According to HSE06@PBE, rhombohedral MgLi₂Si₂O₆ (space group R-3) (at 9 GPa) has a calculated min. direct gap of 8.559 eV.
At the PBEsol level, SrMgSe2 (space group R-3m) (-0.75% biaxial strain in the (0001) plane) shows a unit cell dimension a of 4.094 Å, a cell parameter along the c axis of 20.28 Å, a density ρ of 4.567 g/cm³, a mean distance to the closest neighbouring atom of 2.847 Å, a shortest Mg–neighbor distance in the first coordination shell of 2.782 Å and a distance from magnesium to the furthest atom in its first coordination sphere of 2.782 Å.
According to PBEsol, cubic In₂Pt (space group Fm-3m) (on the lattice of PtSn2) has a calculated band gap of 0.00 eV.
At the PW91 level, rhombohedral TiPtN₂ (space group R-3m) shows a mean density of states in a window of roughly ±0.2 eV centred on EF of 0.624 states/eV per atom and a Fermi-surface average of vF of 3.823 10⁵ m/s.
At the PBE+D3(BJ) level, trigonal MoZrS₃Te (space group P3m1) shows a density ρ of 5.574 g/cm³, a mean distance to the closest neighbouring atom of 2.544 Å, a unit cell dimension a of 3.319 Å, a cell parameter along the c axis of 12.83 Å and a mean Zr-site bond distance (CN = 3) of 2.485 Å.
At the PBEsol level, orthorhombic Zn₂CdO₃ (space group Imm2) (+0.75% biaxial strain in the (001) plane) shows a unit cell dimension a of 3.327 Å, a unit-cell parameter b of 10.09 Å, a cell parameter along the c axis of 4.672 Å, a density ρ of 6.168 g/cm³, a mean distance to the closest neighbouring atom of 2.003 Å and a shortest Zn–neighbor distance in the first coordination shell of 1.963 Å.
According to PBEsol, trigonal ordered Si₀.₁₂₅Ge₀.₈₇₅ (space group P3m1) (-3% uniaxial strain along [0001]) has a ⟨ε⊥⟩ of 0.606 %.
According to revPBE, wurtzite Si₀.₅Ge₀.₅ (space group P6₃mc) (+2.4% uniaxial strain along [11-20], other dimensions held) has a calculated min. direct gap of 0.213 eV.
At the PBEsol level, a free-standing 2D crystal of Al₂BN₃ (+2% biaxial strain in its plane) (remark: without LO-TO splitting) shows a maximum zone-center phonon frequency (no LO-TO splitting) of 1046 cm^-1.
According to PBE, tetragonal ordered In₀.₇₅Ga₀.₂₅Te (space group I422) (+1% biaxial strain in the (001) plane) has a calculated band gap of 0.22 eV.
At the PET-OMAD-S (machine-learned potential) level, hexagonal Au₂Sr (space group P6/mmm) (-1.5% biaxial strain in the (0001) plane, other dimensions held) shows a lowest zone-centre optic mode frequency (negative when imaginary) of 58.15 cm^-1.
According to PBE+U, cubic ZnNi₃Na₄F₁₂ (space group Im-3m) has an E_form of -2.60 eV per atom.
According to PBEsol, tetragonal Al₂GaInN₄ (space group I-4) (-2.4% uniaxial strain along [100]) has a calculated min. direct gap of 2.321 eV.
At the RPBE level, rhombohedral Ni₄Pd₃ (space group R-3m) (spins ferromagnetic) shows a mean density of states in a window of roughly ±0.4 eV centred on EF of 1.510 states/eV per atom, a DOS spin polarization near EF of -54.01 % and a highest spin magnetic moment among all atomic sites of 0.808 μ_B.
According to PET-MAD-S 1.6 (machine-learned potential), 4H-SiC (remark: without LO-TO splitting) has a maximum zone-center phonon frequency (no LO-TO splitting) of 907 cm^-1. Experimentally, SiC (3-layer polytype, F-43m) has a highest zone-centre phonon of 795 cm⁻¹ (Raman).
At the PBE level, IrSi (space group P213) shows an average volume per atom of 13.6 Å³/atom. Experimentally, IrSi (Pnma) has a volume of 13.99 Å³/atom (diffraction).
At the HSE06@PBE level, a free-standing 2D crystal of PtSn₂S₂Se₄ shows an E_vac − E_VBM of 6.18 eV.
According to LDA, orthorhombic InPb₂N (space group Cmcm) has an average volume per atom of 22.1 Å³/atom.
At the PBE0@PBE level, YLuO3 (space group P63/mmc) (-3.6% uniaxial strain along [0001], other dimensions held) shows a calculated min. direct gap of 5.830 eV.
At the LDA level, NbCrN2 (space group P4/mmm) (+3% uniaxial strain along [100], other dimensions held) shows a mean density of states in a window of roughly ±0.2 eV centred on EF of 0.488 states/eV per atom, a Fermi-surface average of vF of 5.578 10⁵ m/s, a DOS spin polarization near EF of 5.43 % and a highest spin magnetic moment among all atomic sites of 2.081 μ_B.
At the LDA level, SnNiPF (space group P4/mmm) (at 4 GPa) shows a mean density of states in a window of roughly ±0.2 eV centred on EF of 1.028 states/eV per atom, a Fermi-surface average of vF of 2.283 10⁵ m/s, a DOS spin polarization near EF of -77.89 % and a highest spin magnetic moment among all atomic sites of 0.657 μ_B.
According to PBEsol, Ga3AlAs4 (space group Pmm2) (+1% uniaxial strain along [100]) has an energy difference ΔE with respect to the unstrained lattice of 0.737 meV/atom and a uniaxial stress (+ tensile, − compressive) of 1.088 GPa.
According to PBEsol, hexagonal V₃Ti₃GeSi₂ (space group P-6) has a net spin moment of 0.16 μB per atom.
At the r2SCAN+D3(BJ) level, Ga3As2Sb (space group P2/m) (remark: doubtful: it includes the strain energy of another functional's geometry) shows an E_form of 0.00 eV per atom.